AlZn₂CaSi (I4̄m2, tetragonal) by r²SCAN → abs. cross section per particle volume (small sphere in water, 400–700 nm) 9.7 μm²/μm³, abs. cross section per particle volume (small sphere in water, 700–1350 nm) 6.0 μm²/μm³
In₆Ag₅Sr₃ (Pmmn, orthorhombic) by r²SCAN → cell volume per atom 25 Å^3/atom
Zn₃IrTi₄ (P4/mmm, tetragonal) by r²SCAN → D(EF) 0.58 per eV per atom
RbDy(SeO4)2 (P-3) by r²SCAN → electron effective mass mn* (density of states) 0.60 m_0, effective DOS Nc (T = 300 K) 1.2e+19 cm^-3, energy separation to the next conduction band 1.21 eV, effective hole mass 10 m_0, DOS effective mass m*_DOS (holes) 18 m_0, effective density of states at the valence band edge at 300 K 1.9e+21 cm^-3
GaS2BrO8 (C2/m) by r²SCAN with spin–orbit coupling → valence-band spin splitting 0.00 meV, valence-band linear Rashba/Dresselhaus spin-splitting coefficient 0.00 eV Å, conduction-band spin splitting Δc 0.00 meV, spin-splitting strength α in the conduction band 0.00 eV Å
Pt₂V (Cmcm, orthorhombic) by r²SCAN → cell volume per atom 15 Å^3/atom; vs expt.: Pt2V (Immm): volume = 14.39 Å³/atom (diffraction)
Pt₂Mg₃ (Immm, orthorhombic) by r²SCAN → average Mg Bader charge 1.57 e, average Pt Bader charge -2.36 e
CuTlLiF₆ (C2/c, monoclinic) by r²SCAN+U → absolute local spin moment on Cu including SOC 0.81 Bohr magnetons
Y₃CSe (C2/c, monoclinic) by r²SCAN → ΔEf -1.1 eV atom⁻¹
CsRb2Hg2Br7 (I4/mmm) by r²SCAN+rVV10 shifted to the HSE06 gap → calculated onset energy in excess of the band gap Eg 1.12 eV, direct absorption onset at α = 10 μm⁻¹ 3.59 eV, direct absorption coefficient at 589 nm 7.3 per μm, photovoltaic efficiency limit of a 0.5 μm film from direct optical transitions 7.3 %
ZnCa₂F₆ (P2₁/c, monoclinic) by r²SCAN → calculated lowest direct bandgap 6.28 eV
Bi₁₂SiO₂₀ (I23, cubic) by r²SCAN → G-modulus 29.0 GPa, Young modulus 73.6 GPa, Poisson's ratio ν 0.27, ρ_calc 8.68 g/cc, bulk modulus B 53.1 GPa, universal anisotropy factor AU 0.01; vs expt.: shear modulus = 33 GPa, Young's modulus = 84 GPa, Poisson's ratio = 0.28, density = 9.2 g/cm³ (sillenite), bulk modulus = 63 GPa (powder, synchrotron X-ray diffraction under pressure)
Ba6Sn2NF (Fm-3m) by HSE → calculated VBM–CBM gap 0.0 eV
MgPdCuGa (F-43m) by r²SCAN → reflectivity for light of wavelength 450 nm 38 %, reflectivity for light of wavelength 550 nm 45 %, reflectivity for light of wavelength 633 nm 91 %, reflectivity for light of wavelength 650 nm 92 %
AlCu₄Mn (Cmmm, orthorhombic) by r²SCAN → bulk modulus K 141 GPa
C12H15N3O7S (P21) by r²SCAN+rVV10 shifted to the HSE06 gap → n∞ 1.78, electronic contribution to the dielectric constant 3.18, refractive index at a wavelength of 589 nm 1.84, double refraction at long wavelengths 0.342, optical anisotropy Δn (589 nm) 0.386, Abbe number Vd 17